Computed values

Calculations on In4S3Se3 [R32] with DFT-PBE (remark: doubtful) yield a Hill-averaged shear modulus G_H of 17.59 GPa, a Hill Young's modulus E_H of 48.25 GPa, a single-crystal elastic constant C11 of 95.89 GPa, a single-crystal elastic constant C12 of 60.11 GPa, a single-crystal elastic constant C13 of 40.65 GPa and a single-crystal elastic constant C33 of 90.36 GPa. Calculations on YRh2Si2 [I4/mmm] (at p = 4 GPa) with MACE-MPA-0 (machine-learned potential) yield a lowest zone-centre optic mode frequency (negative when imaginary) of 134.7 1/cm. Calculations on Al2SeS [Pmn21] (-0.5% uniaxial strain parallel to [001]) with DFT-PBE yield a ΔE vs. the undeformed cell of 0.080 meV per atom and a uniaxial stress (tension positive) of -0.191 GPa. Calculations on wurtzite MgO [P63mc] (-3% biaxial strain in the (11-20) plane) with rigid-ion Morse (force field) yield a lowest zone-centre optic mode frequency (negative when imaginary) of 164.4 1/cm. Experiment gives SnO2 (P42/mnm) a highest zone-centre phonon of 779.2 cm⁻¹ (rutile, powder, Raman). Calculations on tetragonal rutile SnO2 with optB88-vdW (remark: without LO-TO splitting) yield a highest optical phonon frequency at Γ of 704 1/cm. With PBE+U, we obtain for ZrVO4 [Pnna] a ΔE_f of -3.17 eV per atom. Calculations on ScInN2 [P-6m2] (+3.6% uniaxial strain along [0001]) with DFT-PBEsol yield an average lateral strain of -0.872 %. Calculations on ZrPtSe4 [P2/m] with r2SCAN+rVV10 yield a direction-averaged hole mass m_h (harmonic mean) of 0.363 m_e, a Hill-averaged shear modulus G_H of 20.09 GPa, a Hill Young's modulus E_H of 50.68 GPa and a Hill-averaged Poisson ratio of 0.262. Calculations on CoPtAl [P3m1] with PET-OMat-S (machine-learned potential) (remark: without LO-TO splitting) yield a highest optical phonon frequency at Γ of 347 1/cm. Calculations on La3ScO6 [Pm] (with the lattice vectors of La3YO6) with DFT-PBE yield a ⟨d_NN⟩ of 2.244 Å and a mean Sc-site bond distance (CN = 4) of 2.044 Å. Calculations on Cd2SeSO8 [Amm2] (biaxial ε_∥ = -1.6%, (001) plane) with DFT-PBE yield a direction-averaged hole mass m_h (harmonic mean) of 1.652 m_e, a ΔE vs. the undeformed cell of 3.232 meV per atom and a mean in-plane stress σ_∥ (positive = tensile) of -2.014 GPa. With DFT-PBE, we obtain for Ag2CuBi [P3m1] a mean atomic volume of 20.6 Å³ per atom. With MACE-MPA-0 (machine-learned potential), we obtain for Hf3ZrO8 [Amm2] ([010], [100] shear strain component = +1.8%) a ΔE vs. the undeformed cell of 2.028 meV per atom and a σ_shear of 3.165 GPa. Measurements on unstrained PbHfO3 (perovskite, Pbam) find a band gap of 3.4 eV (optical measurement). Calculations on PbHfO3 [P4mm] (on the lattice of PbTiO3) with DFT-HSE06 yield a calculated E_g of 3.08 eV. With DFT-PBEsol, we obtain for Cs2NaNiF6 [Fm-3m] a mean atomic volume of 15.9 Å³ per atom. Calculations on TiCu [P4/mmm] with DFT (LDA) (remark: doubtful: it includes the strain energy of another functional's geometry) yield a ΔE relative to C2/m of -67.76 meV per atom.